At the r2SCAN+D4 level, Cd2LiBr2Cl3 (#156) shows a formation enthalpy of -1.43 eV atom⁻¹. At the r2SCAN+D4 level, Ga6P5SCl (Pmn21) shows a smallest separation ΔE_min to the next band for near-edge hole states of 0.08 eV, a hole effective mass in the lightest direction of 0.16 mₑ, an energy separation between the highest and second-highest valence bands at the VBM k-point of 0.10 eV, an average in-plane hole effective mass of 0.24 mₑ, an abs(E_c↑ − E_c↓) of 0.00 eV and an abs(E_v↑ − E_v↓) of 0.00 eV. According to DFT-r2SCAN, NiPdTe (Pnma) has a smallest principal value of ħω_p of 3.18 eV. According to DFT-PBEsol, rock salt lanthanum bismuthide has a logarithmically averaged phonon energy ħω_log of 10.5 meV and a twice the first moment of the Eliashberg function α²F(ω) of 12 meV². According to DFT-r2SCAN, Nb3RhSe6 (#182) has a solar absorptance of a flat surface of 58 %, a visible light transmittance of a film 200 nm thick of 0.0 %, a middle principal plasma frequency normalised by the highest of 0.82, a spectral reflectance at 555 nm of 39 %, a localized surface plasmon resonance quality factor −ε_1/ε_2 at 555 nm of 0.00 and a difference in reflectivity between polarization directions at a wavelength of 555 nm of 9 points. At the DFT-r2SCAN level, ThRb2F6 (#189) shows a net magnetic moment μ of 0.00 μB per atom. According to a learned potential, harmonic, on a structure that the potential relaxed and DFT didn't, TaKS3 (#160) (element: K) has a MLIP-predicted lowest ω_opt(Γ) (< 0 if imaginary) of 89 cm⁻¹, a MLIP highest zone-center phonon frequency without the non-analytical correction of 410 cm⁻¹, a lowest cell-doubling zone-boundary phonon frequency (MLIP, imaginary modes shown as negative) of -60 cm⁻¹, a MLIP minimum phonon frequency ω_min (negative if imaginary, otherwise 0) of -60 cm⁻¹ and a maximum phonon frequency (machine-learning potential) of 504 cm⁻¹. According to r2SCAN+rVV10, Ta2InSe4 (#44) has a net magnetic moment μ of 0.00 μB per atom. At the DFT-r2SCAN level, AlRbGeO4 (#33) shows a formation enthalpy of -2.47 eV atom⁻¹. At the r2SCAN+rVV10 level, potassium hexafluoroarsenate (KAsF6) (#148) shows a formation enthalpy of -2.69 eV atom⁻¹. At the DFT-HSE06 level, SnSr3S4 (#221) shows a calculated band gap E_g of 0.86 eV. According to DFT-r2SCAN, Zr2BiKO6 (#146) has a crystal density of 6.08 g/cm^3, a ΔE vs. competing phases of 11 meV atom⁻¹ and a crystal binding energy relative to isolated atoms of 5.99 eV atom⁻¹. At the isotropic Eliashberg theory in PBEsol level, SnNaTe2 (#166) shows an isotropic Migdal–Eliashberg critical temperature of 0.6 K. According to r2SCAN+rVV10, Pb2(CO3)I2 (P4/mbm) has a crystal density of 6.91 g/cm^3, a ΔE vs. competing phases of 6 meV atom⁻¹ and a crystal binding energy relative to isolated atoms of 4.40 eV atom⁻¹. At the r2SCAN, for one domain at 0 K level, Na4Cr2O8·3H2O (#43) shows a magnitude of the longitudinal piezoelectric coefficient d_33 along c of 0.5 pC/N. As measured, MnS2 (Pa-3) has a volume of 18.76 Å³/atom (diffraction). At the r2SCAN+rVV10 level, manganese disulfide (MnS2) (#58) shows a volume of 18.5 Å^3/atom.